DFT results

Ba4Si3Br2 in P21/c; r2SCAN+rVV10; volume 31.8 Å³ per atom; vs experiment: volume 31.82 Å³/atom (diffraction)